According to PBE+D3, spinel CuRh2S4 (Fd-3m) has a formation energy of -0.49 eV/atom. According to r2SCAN+D4, monoclinic Ba(IO3)2·H2O (C2/c) has a formation energy of -1.15 eV/atom. Experimentally, Ba(IO3)2·H2O (C2/c) has a formation enthalpy of -1337 kJ/mol for Ba(IO3)2(H2O) (monoclinic, 298 K). At the HSEsol level, hexagonal Mn3Sn (P63/mmc) shows a bulk modulus of 71 GPa. Experimentally, it has a bulk modulus of 64.5 GPa (hexagonal kagome, antiferromagnetic, single crystal, 300 K, resonant ultrasound spectroscopy). At the MS2 level, monteponite (cadmium(II) oxide) shows a lattice constant a of 4.695 Å. When it is measured, a = 4.695 Å (cubic). According to PBE, chalcopyrite cadmium germanium arsenide has a volume of 26.3 Å³/atom. According to r2SCANh, α-yttrium has a spin moment of Y of 0.44 μB. According to RPA, Na2SO3 (P-3) (on the r2SCAN structure) has a formation energy of -1.85 eV/atom. Experimentally, it has a formation enthalpy of -1.883 eV/atom (trigonal, 298 K). According to vdW-DF3-opt2, tetragonal magnesium fluoride has an isotropic shear modulus of 51.4 GPa, an isotropic Young's modulus of 131 GPa, an isotropic Poisson's ratio of 0.277, an elastic constant C11 of 133 GPa, an elastic constant C12 of 89.7 GPa and an elastic constant C13 of 60.7 GPa. As measured, it has a shear modulus of 53.9 GPa, a Young's modulus of 114 GPa (298 K, Irtran 1), a Poisson's ratio of 0.28 (298 K), a C11 of 138 GPa (single crystal), a C12 of 87 GPa (tetragonal, single crystal, 298 K) and a C13 of 62.9 GPa (sellaite, single crystal). According to optB86b-vdW, α-CsCl (Pm-3m) has a TO phonon at Γ of 102 cm⁻¹. Measurements on it find a zone-centre TO phonon of 99 cm⁻¹ (infrared reflectivity oscillator fit). According to MS2, triclinic CuWO4 (P-1) has a formation energy of -1.64 eV/atom. In experiments on it, the formation enthalpy is -1105 kJ/mol (298 K). According to SCAN, β-lithium gallium oxide has an isotropic shear modulus of 51.6 GPa, an isotropic Young's modulus of 133 GPa, an isotropic Poisson's ratio of 0.290, an elastic constant C11 of 197 GPa, an elastic constant C12 of 84.9 GPa and an elastic constant C33 of 173 GPa. At the BLYP level, zircon-type lutetium orthophosphate shows a bulk modulus of 134 GPa. Experiment gives it a bulk modulus of 169.3 GPa (Hill average of elastic constants measured by Brillouin scattering). According to PBE, orthorhombic thorium sesquisulfide (Pnma) has a magnetic moment of 0.00 μB/atom. At the vdW-DF3-opt2 level, LaFe4Sb12 (Im-3) shows a volume of 22.4 Å³/atom. At the AM05 level, manganese metasilicate clinopyroxene shows a spin moment of Mn of 3.99 μB. According to vdW-DF2, gamma-CuTi-type TiAg has a formation energy of -0.06 eV/atom. In experiments on TiAg (P4/nmm), the formation enthalpy is -3.199 kJ/mol (powder, direct synthesis calorimetry). At the r2SCAN+rVV10 level, CuMnO2 (C2/m) shows a volume of 11.3 Å³/atom. Experiment gives it a volume of 11.38 Å³/atom (diffraction). At the revPBE+D3 level, C15 HfV2 (Fd-3m) shows a lattice constant a of 7.178 Å. Experiment gives HfV2 (Fd-3m) a = 7.4 Å (C15 Laves, 298 K). At the revPBE level, hexagonal Mo5Ge3 (P63/mcm) shows a magnetic moment of 0.00 μB/atom. According to vdW-DF2, AlB2-type holmium diboride has a lattice constant a of 3.312 Å and a lattice constant c of 3.917 Å. As measured, it has a = 3.283, c = 3.815 Å (polycrystal, powder X-ray diffraction). At the r2SCANh level, perovskite samarium scandate shows a lattice constant a of 5.762 Å, a lattice constant b of 7.953 Å and a lattice constant c of 5.506 Å. In the lab, SmScO3 (Pnma) shows a = 5.759, b = 7.963, c = 5.528 Å (orthorhombic perovskite, Pnma setting, powder X-ray diffraction, on the paper's own axes). At the revPBE level, spinel ZFO (Fd-3m) shows a formation energy of -1.15 eV/atom. When ZnFe2O4 (Fd-3m) is measured, the formation enthalpy is -1171 kJ/mol, or -1.734 eV/atom (cubic). According to HSE06, α-calcium tetraborate has a lattice constant a of 7.869 Å, a lattice constant b of 9.866 Å, a lattice constant c of 14.434 Å and a cell angle β of 120.90 degrees. At the RPBE level, K2WO4 (C2/m) shows a formation energy of -2.15 eV/atom. In the lab, it shows a formation enthalpy of -1510.3 kJ/mol.